First-principles data

At the HSE06+D3 level, ZrSe2 (R-3m) shows a calculated band gap of 0.94 eV. In the lab, ZrSe2 (P-3m1) shows a band gap of 1.18 eV.